crystal & space group & case & functional & remark & result & experiment \\
\hline
(010) alpha-HGaO$_2$ surface & Pnma, no. 62 & film thickness 7.4 Å & HSE06@PBE & - & theoretical band gap 4.3 eV & HGaO2 (Pnma): band gap = 5.27 eV (film) \\
(010) Nb$_2$GeS surface & Imm2, no. 44 & film thickness 5.2 Å & PBE & - & density of states within about 0.2 eV of the Fermi energy 0.748 states/eV per atom & - \\
zinc-blende CdS & F-43m & (110) surface, 6.2 Å film & PET-OMat-S (machine-learned potential) & - & surface energy 0.4 J/m2 & - \\
ordered GaTe$_{0.5}$Se$_{0.5}$ & P$\bar{3}$m1, no. 164 & atomically thin sheet, layer count 1 & r2SCAN+D3(BJ) & - & theoretical E$_g$^dir 1.677 eV & GaTe0.5Se0.5 (alloy, monoclinic, C2/m): band gap = 1.8 eV (nanostructure, photoluminescence) \\
(001) rock-salt lithium fluoride surface & - & film thickness 13.7 Å & LDA & - & EA 0.9 eV & LiF (Fm-3m): electron affinity = 1 eV (nanostructure, 15 nm nanocrystalline film on Si(001), not epitaxial, (e) \\
(110) ordered Sn$_{0.5}$Ge$_{0.5}$ surface & F$\bar{4}$3m, no. 216 & H-terminated 8.8 Å slab & rev-vdW-DF2 & - & theoretical E$_g$^dir 0.487 eV & - \\
BiSbS$_3$ & Cm, no. 8 & atomically thin sheet, 2-layer stack & PET-OMat-S+D3(BJ) (machine-learned potential) & - & cleavage energy E$_{cl}$ 0.3 J/m2 & - \\
WVSe$_2$S$_2$ & - & atomically thin sheet & PW91 & - & theoretical band gap 0.0 eV & - \\
ordered Sn$_{0.125}$Si$_{0.875}$ & I$\bar{4}$2m, no. 121 & silicon-site cobalt (site 1 of 3), site fraction 1/28 & mBJ & - & theoretical electronic gap between occupied and empty levels 0.000 eV & - \\
Zr2Se3S & Cm & sheet, 1 layer & PBE+D3(BJ) & - & directionally averaged hole effective mass (harmonic mean) 0.183 m₀ & - \\
(111) cubic strontium fluoride surface & Fm$\bar{3}$m, no. 225 & film thickness 10.0 Å & PBE0@PBE & - & EA 0.7 eV & - \\
ordered Ge$_{0.4}$Si$_{0.6}$ & P$\bar{1}$, no. 2 & germanium-site antimony (next to 2 Ge and 2 Si), site fraction 1/16 & LDA & doubtful: it includes the strain energy of another functional's geometry & substitutional energy 0.9 eV & - \\
Mg5Ge & R32 & - & PBE+D2 & doubtful & density of states within about 0.4 eV of the Fermi energy 0.470 states/eV per atom & - \\
2H epsilon-gallium selenide & - & at a (0001) biaxial strain of -0.75% & PBE+D3(BJ) & - & cell length a 3.751 Å; c-axis lattice parameter 15.94 Å & unstrained GaSe (ε, P-6m2): a = 3.755 Å \\
Janus PtSSe & P3m1, no. 156 & atomically thin sheet, 2-layer stack & PBE+D3(BJ) & - & theoretical E$_g$^dir 0.870 eV & - \\
(11$\bar{2}$0) ordered Cd$_{0.5}$Zn$_{0.5}$Te surface & R3m, no. 160 & film thickness 6.6 Å & SevenNet-l3i5+D3(BJ) (machine-learned potential) & - & surface energy 0.4 J/m2 & - \\